Calculated properties

Al2O3 (space group Pbcn) was studied in HSE06, where its volume equals 8.3 Å3/atom. Experiment gives Al2O3 (R-3c) a volume of 8.48 Å³/atom (diffraction). Within r2SCAN+rVV10, HgCs$_2$Te$_4$ (space group I$\bar{4}$2d) is found to have a volume of 45.6 Å3/atom. Within PBE, caesium pertechnetate (space group I4$_1$/a) is found to have a volume of 22.8 Å3/atom. InAuTi (space group Cmcm) was studied in r2SCAN, where its volume equals 18.8 Å3/atom.